Simulation summary

When Hf3TiAl2C2 (P3m1) (+0.75% biaxial strain in the (10-10) plane) is calculated with vdW-DF-C09, the density of states within about 0.2 eV of the Fermi energy is 0.323 states/eV per atom. We ran GGA-PBEsol on GaIn2O6Sc (R3) and found that its average volume per atom is 11.7 Å³ per atom. When S4Se2Zr3 (P-1) is calculated with optB88-vdW, the reciprocal of the direction-averaged inverse hole effective mass is 0.691 m₀. In experiments on unstrained O2Si (Fd-3m), the volume is 15.04 Å³/atom (diffraction). We ran non-SCC DFTB (tight binding) on ideal beta-cristobalite O2Si (-2.4% uniaxial strain along [111]) and found that its average volume per atom is 16.0 Å³ per atom. In experiments on NbP (I41md), the highest zone-centre phonon is 391 cm⁻¹ (single crystal, Raman at room temperature). When NbP (I41md) is calculated with GGA-PBE (remark: without LO-TO splitting), the maximum zone-center phonon frequency (no LO-TO splitting) is 382 1/cm. We ran GGA-PBEsol on GeNiPtSi (P21) (+3% biaxial strain in the (100) plane, other dimensions held) and found that its DOS at EF is 0.399 states/eV per atom, its strain energy is 22.39 meV atom⁻¹ and its average in-plane normal stress (+ tensile, − compressive) is 8.133 GPa. When NiSi2 (Fm-3m) is calculated with PW91, the density of states within about 0.2 eV of the Fermi energy is 0.294 states/eV per atom and the mean magnitude of the group velocity on the Fermi surface is 6.703 10⁵ m/s. When GeSi3O8 (Immm) (+0.75% biaxial strain in the (001) plane) is calculated with GGA-PBE, the average volume per atom is 8.6 Å³ per atom. We ran r²SCAN on MgZnO2 (R-3m) (+3% uniaxial strain along [11-20]) and found that its average volume per atom is 9.7 Å³ per atom. We ran GGA-PBEsol on YTaAg3Ga3 (P-4m2) (+1.5% biaxial strain in the (110) plane) and found that its strain energy is 4.058 meV atom⁻¹ and its average in-plane normal stress (+ tensile, − compressive) is 2.412 GPa. In the lab, CeNiSi2 (Cmcm) shows a density of 6.12 g/cm³ (CeNiSi2 type, X-ray density, X-ray diffraction). When CeNiSi2 (Cmcm) is calculated with GGA-PBE, the a-axis lattice constant is 4.112 Å, the b-axis lattice constant is 16.32 Å, the cell parameter along the c axis is 4.060 Å, the D_calc is 6.216 g cm⁻³, the average nearest-neighbor distance ⟨dNN⟩ is 2.503 Å and the shortest Si nearest-neighbour distance is 2.298 Å. When ordered Zn0.5Cd0.5Ga0.5In1.5O4 (R3m) is calculated with MACE-MPA-0 (machine-learned potential) (remark: without LO-TO splitting), the maximum zone-center phonon frequency (no LO-TO splitting) is 614 1/cm. In the lab, AuIn (phase not stated) shows a formation enthalpy of -10.8 kcal/mol, or -0.234 eV/atom (298.15 K). We ran LDA on AuIn (P3m1) (remark: doubtful: it includes the strain energy of another functional's geometry) and found that its ΔHf is -0.02 eV atom⁻¹. We ran r²SCAN on double perovskite Cl6Cs2NaY (on the lattice of Cs2NaLaCl6) (remark: doubtful) and found that its reciprocal of the direction-averaged inverse hole effective mass is 2.047 m₀. We ran GW (G0W0@PBE) on CSiO4 (I-4) and found that its computed minimum direct band gap is 10.16 eV. When Ga2MnO6Si (P-6m2) is calculated with GGA-PBEsol, the density of states within about 0.2 eV of the Fermi energy is 0.171 states/eV per atom, the spin polarisation in the vicinity of the Fermi level is 2.27 % and the largest local magnetic moment (spin contribution) is 3.811 μ_B. When ordered Hf0.5Ti0.5RuO4 (P4mm) is calculated with GGA-PBEsol, the ΔHf is -2.08 eV atom⁻¹. When Pb3SSi (P3m1) (at 2 GPa) is calculated with r²SCAN, the average volume per atom is 27.8 Å³ per atom. When CoFe2MnNi8 (Pmm2) (-2.4% uniaxial strain along [010]) is calculated with GGA-PBE, the a-axis lattice constant is 3.570 Å, the b-axis lattice constant is 3.486 Å, the cell parameter along the c axis is 10.73 Å, the D_calc is 8.640 g cm⁻³, the average nearest-neighbor distance ⟨dNN⟩ is 2.480 Å and the shortest Co nearest-neighbour distance is 2.471 Å. When ordered Ge0.25Si0.75 (R3m) is calculated with HSE06@PBE, the computed minimum direct band gap is 1.673 eV. We ran GGA-PBEsol on Ca3Mn2O7 (Cmcm) (-1.2% biaxial strain in the (001) plane) and found that its electron effective mass is 1.12 m₀. When AgS2Sb (R-3m) is calculated with MACE-MPA-0 (machine-learned potential) (remark: without LO-TO splitting), the maximum zone-center phonon frequency (no LO-TO splitting) is 231 1/cm. When InGa2Al2As5 (Cm) (+2% biaxial strain in the (001) plane) is calculated with GGA-PBE, the electron effective mass is 0.03 m₀. When AlN4Y3 (P3m1) (on the lattice of In3AlN4) is calculated with GGA-PBEsol, the incompressibility is 195 GPa. When Sn2SeTe3 (Pm) is calculated with r²SCAN, the average volume per atom is 32.4 Å³ per atom. We ran PBE+U on Ga2Gd3Pt6 (Im-3m) and found that its ΔHf is -0.97 eV atom⁻¹. We ran LDA on CaF2-type CoSi2 (-4.5% biaxial strain in the (001) plane) and found that its density of states within about 0.2 eV of the Fermi energy is 0.338 states/eV per atom, its mean magnitude of the group velocity on the Fermi surface is 7.145 10⁵ m/s, its strain energy is 39.96 meV atom⁻¹ and its average in-plane normal stress (+ tensile, − compressive) is -11.41 GPa. We ran optB88-vdW on MoPtTe4 (P2/m) (at 1 GPa) and found that its computed band gap is 0.00 eV. When Al2PAs (R3m) (+1% uniaxial strain along [0001], other dimensions held) is calculated with GGA-PBEsol (remark: without LO-TO splitting), the maximum zone-center phonon frequency (no LO-TO splitting) is 409 1/cm. We ran vdW-DF-cx on ordered Ta0.5Nb0.5C (P3m1) (on the lattice of TaNbN2) and found that its density of states within about 0.2 eV of the Fermi energy is 0.687 states/eV per atom. We ran rVV10 on Cu3GeO4 (Cm) and found that its average volume per atom is 11.6 Å³ per atom. We ran PBE0 on tetragonal perovskite O3PbTi (+0.8% uniaxial strain along [001]) and found that its computed minimum direct band gap is 4.600 eV.